Computed values

Compound, Space group, Case, Theory, Remark, Result, experiment
CaMgY2, "P4/mmm, no. 123", "(110)-oriented surface, 7.9 Å thick film", PBEsol, -, average DOS within approximately ±0.2 eV of the Fermi level 1.534 states/eV per atom, -
La2PTe, R3m, "neutral Te interstitial, 28-atom cell, from the pure elements", r2SCAN, -, ΔE_f 1.1 eV, -
ferberite (FeWO4), "P2/c, no. 13", "(001)-oriented surface, 4.9 Å thick film", BEEF-vdW, -, maximum spin magnetic moment on a single atom 3.505 μB, -
Co5Te6, -, "(10-11) slab, thickness ≈ 11 Å", PBEsol, -, average DOS within approximately ±0.2 eV of the Fermi level 0.850 states/eV per atom, -
Au5Zn2Ga2, C2/m, "(001) surface, 10.5 Å film", PBEsol, -, average nearest-neighbor distance 2.567 Å; vertical distance between the film's topmost and bottommost nuclei 8.415 Å; shortest interatomic distance 2.528 Å, -
Ta2NiGe, P21/m, -, PET-OMat-S (machine-learned potential), -, bulk modulus B_0 188 GPa, -
HoMn2Si2, "I4/mmm, no. 139", "(100)-oriented surface, 3.8 Å thick film", r2SCAN, doubtful: the cell isn't fully relaxed, average DOS within approximately ±0.2 eV of the Fermi level 0.968 states/eV per atom; spin polarisation in the vicinity of the Fermi level -33.30 %; maximum spin magnetic moment on a single atom 3.794 μB, -
Ti4RuPd, "P4/mmm, no. 123", "(110)-oriented surface, 8.6 Å thick film", r2SCAN, -, average DOS within approximately ±0.2 eV of the Fermi level 0.980 states/eV per atom, -
CaLa2Ni4Ga2, "C2/m, no. 12", "(010)-oriented surface, 4.1 Å thick film", PBEsol, -, average DOS within approximately ±0.2 eV of the Fermi level 0.548 states/eV per atom, -
Zr3AlC2 MAX phase, -, "Mo atom occupying an Al lattice site, 1 out of 6", PET-OMat-S (machine-learned potential), -, substitution energy E_sub 2.1 eV, -
Ga3Al2P2Sb3, "R3m, no. 160", -, PET-OMat-S (machine-learned potential), -, arithmetic mean of the Voigt and Reuss shear moduli 31.68 GPa; VRH Young's modulus 79.54 GPa; C11 100.3 GPa; C12 33.95 GPa; C13 26.35 GPa; C33 114.1 GPa, -
MnNi3Zn2, P-3m1, "(10-10) surface, 7.0 Å film", PBEsol, -, workfunction 4.5 eV, -
TaS2, "R-3m, no. 166", "In atom occupying a Ta lattice site, 1 out of 8", BEEF-vdW, -, average DOS within approximately ±0.4 eV of the Fermi level 0.426 states/eV per atom, -
SrPdAuAsBi, "P4/nmm, no. 129", -, HSE06, -, average DOS within approximately ±0.4 eV of the Fermi level 0.358 states/eV per atom, -
wolframite-type FeMoO4, P2/c, -, PBEsol, without LO-TO splitting, ω_max(Γ) 730 cm^-1, "FeMoO4 (C2/m): highest zone-centre phonon 926 cm⁻¹ (nanostructure, Raman)"
Sn3Ge4Si5, "Cm, no. 8", "neutral Sn-site vacancy (next to 2 Ge and 2 Si), 24-atom host supercell", TASK, -, average DOS within approximately ±0.4 eV of the Fermi level 0.156 states/eV per atom, -